Computed values

Task: estimate the LDA result for cubic perovskite AlLaO3 (remark: doubtful).
Answer: hole mass (harmonic mean over directions) 0.889 m_e

Q: What does revPBE give for TaMo (Pm-3m) (+1.5% (111) biaxial strain, out-of-plane dimension fixed)?
A: The density of states within about 0.2 eV of the Fermi level is 0.703 states/eV per atom, the mean Fermi velocity is 6.818 10⁵ m/s, the energy relative to the unstrained cell is 11.70 meV/atom and the mean in-plane stress, positive in tension is 6.724 GPa.

Q: What does HSE06@PBE give for ordered Hg0.5Zn0.5S (P3m1) ((0001) biaxial strain, ε = -1.2%)?
A: The computed smallest direct gap is 1.432 eV.

Task: estimate the MACE-MPA-0 (machine-learned potential) result for ordered LuTa0.5Nb0.5O4 (C2).
Answer: volume 12.1 Å³/atom

Q: What does AM05 give for α-lithium nitride ((0001) biaxial strain, ε = +0.5%)?
A: The hole mass (harmonic mean over directions) is 1.374 m_e, the energy relative to the unstrained cell is 0.271 meV/atom and the mean in-plane stress, positive in tension is 0.744 GPa.

Task: estimate the PBE result for Ba2TiPbO6 (P4/mmm) (at 10 GPa).
Answer: change in volume -6.543 %

Q: What does HSE06@PBE give for ordered Cs1.5K0.5AgSb (Pm) ((001) biaxial strain, ε = +3%)?
A: The computed band gap is 1.57 eV.

Task: estimate the PBE+D3(BJ) result for ordered Mg0.5Zn0.5O (P3m1) ((0001) biaxial strain, ε = +2%).
Answer: volume 12.2 Å³/atom

Q: What does PBE+U give for Zn2Cr3SbO8 (C2/m)?
A: The computed gap between filled and empty bands at the mesh's k-points, which can be wider than the band gap (0 if under 0.1 eV) is 0.39 eV.

Task: estimate the PBE result for Cd3PSb (P3m1) (at 2 gigapascals).
Answer: density of states within about 0.2 eV of the Fermi level 0.266 states/eV per atom

Task: estimate the PBE result for Cr2OSe (R-3m).
Answer: magnetic moment 1.87 μB/atom

Q: What does MACE-MPA-0 (machine-learned potential) give for W2Co3Ag (R-3m) (remark: without LO-TO splitting)?
A: The highest zone-center phonon is 378 cm-1.

Q: What does PBEsol give for MnCr2O4 (manganese chromite) (F-43m) ((001) biaxial strain, ε = -1%)?
A: The density is 5.109 g/cm³, the mean distance to the nearest neighbour is 1.980 Å, the shortest distance from O to its first shell of neighbours is 1.976 Å, the longest distance from O to its first shell of neighbours is 1.996 Å and the strain normal to the (001) plane is 1.208 %.
When unstrained MnCr2O4 (cubic, Fd-3m) is measured, the density is 4.97 g/cm³ (293 K).

Q: What does PBEsol give for a 2D form of ordered Sn0.375Ge0.625S0.5Se0.5?
A: The electron effective mass is 0.17 m_e.

Task: estimate the PBE result for In (indium) (I4/mmm) ((001) biaxial strain, ε = +2.4%).
Answer: volume 28.0 Å³/atom
Experimentally, unstrained In (I4/mmm) has a volume of 26.02 Å³/atom (diffraction).

Task: estimate the r²SCAN result for Cd7SeSTe5 (Cm).
Answer: density 5.571 g/cm³, mean distance to the nearest neighbour 2.720 Å, lattice constant a 19.63 Å, lattice constant b 4.533 Å, lattice constant c 11.07 Å and β of the conventional cell 111.7 °